Calculated properties

AlCu (Pmmn), +2.4% biaxial strain in the (010) plane by r²SCAN => frequency of the lowest Γ-point optical mode (negative values denote imaginary frequencies) 119.6 cm-1
WTaSe2Te2 (P-6m2), -1% axial strain in the [1-100] direction by optB88-vdW => density of electronic states g(E) within roughly 0.2 eV on either side of the Fermi level 0.533 states/eV per atom, E_strain 0.977 meV/atom, σ_uniaxial (tensile > 0) -1.302 GPa
α-Ti (P63/mmc), +1.6% biaxial strain in the (0001) plane by GGA-PBEsol => strain perpendicular to the (0001) plane -1.243 %
NbHfN2 (P-6m2) by MACE-MPA-0 (machine-learned potential) => enthalpy of formation -1.32 eV per atom
Ta2CSi (Pmm2), with the lattice vectors of Hf2CSi by LDA => density of electronic states g(E) within roughly 0.2 eV on either side of the Fermi level 0.634 states/eV per atom, average band velocity magnitude at EF 2.749 10⁵ m/s
TiC3O8 (Cmmm) by HSE => computed energy gap 2.00 eV
Ge2InGa3S8 (C222) by r²SCAN (remark: doubtful: it includes the strain energy of another functional's geometry) => enthalpy of formation -0.39 eV per atom
beta-AuTi3, (001) in-plane biaxial strain of +1% by r²SCAN => density of electronic states g(E) within roughly 0.2 eV on either side of the Fermi level 0.917 states/eV per atom, E_strain 2.605 meV/atom, ⟨σ∥⟩ (tension positive) 2.852 GPa
V2STe2 (P3m1) by optB86b-vdW => net magnetization 0.00 μ_B/atom
orthorhombic barium diiodide, +2.25% axial strain in the [100] direction by GGA-PBE => maximum first-shell Ba–neighbour separation r_max 3.657 Å, mean transverse strain ε_trans -0.789 %
CuC2N2S2, nanosheet by LDA => b 5.409 Å, average nearest-neighbor distance ⟨dNN⟩ 1.397 Å, geometric thickness (center to center of the outermost atoms) 3.256 Å
PbZrBa2O6 (P4/mmm) by GGA-PBE => calculated density 7.047 g/cc, average nearest-neighbor distance ⟨dNN⟩ 2.301 Å, a-axis length 4.294 Å, lattice parameter c 8.550 Å, mean distance between the lead site and the 6 closest atoms 2.163 Å
YSc2N3 (I4/mmm) by GGA-PBE => density of electronic states g(E) within roughly 0.2 eV on either side of the Fermi level 0.020 states/eV per atom
SnSeTe (P3m1) by rev-vdW-DF2 => enthalpy of formation -0.19 eV per atom
AlGa2PSb2 (P3m1), (0001) in-plane biaxial strain of +0.75% by r²SCAN => average volume per atom 26.5 Å^3/atom
yttrium orthoborate (Pm-3m) by GGA-PBEsol => enthalpy of formation -2.47 eV per atom
zinc blende tantalum(IV) carbide by RPBE => density of electronic states g(E) within roughly 0.2 eV on either side of the Fermi level 0.347 states/eV per atom, average band velocity magnitude at EF 7.129 10⁵ m/s
Pt3Fe3TaSc (P-4m2), (001) in-plane biaxial strain of +2% by LDA => net magnetization 0.71 μ_B/atom
Ta3N5 (Cmcm), -1.2% biaxial strain in the (001) plane by GGA-PBE => maximum first-shell N–neighbour separation r_max 2.257 Å, strain perpendicular to the (001) plane 0.961 %
yttrium sesquioxide (R-3), pressure: 2 GPa by optB88-vdW (remark: doubtful: it includes the strain energy of another functional's geometry) => H − H(R-3c) 82.37 meV/atom
rock-salt CsF (Fm-3m) by PW91 => average volume per atom 27.8 Å^3/atom; vs experiment: volume 27.11 Å³/atom (diffraction)
YLiPCl (R3m), (0001) in-plane biaxial strain of +1.5% by PBE+D3(BJ) => hole eff. mass (directional harmonic avg.) 1.990 mₑ, E_strain 2.875 meV/atom, ⟨σ∥⟩ (tension positive) 1.619 GPa
marcasite ferrous disulfide (Pnnm), (001) in-plane biaxial strain of -1% by LDA (remark: without LO-TO splitting) => highest phonon wavenumber at q = 0 (without LO–TO splitting) 507 cm-1; vs experiment: unstrained FeS2 (Pnnm): highest zone-centre phonon 455 cm⁻¹ (Raman scattering)
W2CdMgO6 (Pmn21) by GGA-PBE => density of electronic states g(E) within roughly 0.4 eV on either side of the Fermi level 0.361 states/eV per atom
zirconium disulphide (P21/c) by GGA-PBE => CBM effective mass 0.56 mₑ
Zr5CuPb3 (P63/mcm), at 2 GPa by GGA-PBE => a-axis length 8.732 Å, lattice parameter c 5.915 Å, calculated density 9.704 g/cc, average nearest-neighbor distance ⟨dNN⟩ 2.851 Å, distance from copper to the closest atom in its first coordination shell 2.701 Å, maximum first-shell Cu–neighbour separation r_max 2.957 Å
Nb4CrN5 (I4/mmm) by GGA-PBEsol (remark: not the ground state) => computed energy gap 0.00 eV
SiSn (Fm-3m), (001) in-plane biaxial strain of +1.5% by WC => density of electronic states g(E) within roughly 0.2 eV on either side of the Fermi level 0.533 states/eV per atom, average band velocity magnitude at EF 12.72 10⁵ m/s, E_strain 6.005 meV/atom, ⟨σ∥⟩ (tension positive) 2.915 GPa
Ga4TeSeS2 (P3m1), +1.6% biaxial strain in the (0001) plane, other dimensions held by HSE06@PBE => computed lowest direct bandgap 0.846 eV
ZnAg6V6 (R-3m) by GGA-PBE => enthalpy of formation 0.48 eV per atom
BaY2HfO6 (R32) by GGA-PBEsol => calculated density 6.540 g/cc, average nearest-neighbor distance ⟨dNN⟩ 2.111 Å, a-axis length 5.943 Å, lattice parameter c 14.68 Å, mean distance between the yttrium site and the 6 closest atoms 2.248 Å
hexagonal vanadium disilicide by PET-MAD-S 1.6 (machine-learned potential) => average volume per atom 12.4 Å^3/atom; vs experiment: volume 12.82 Å³/atom (diffraction)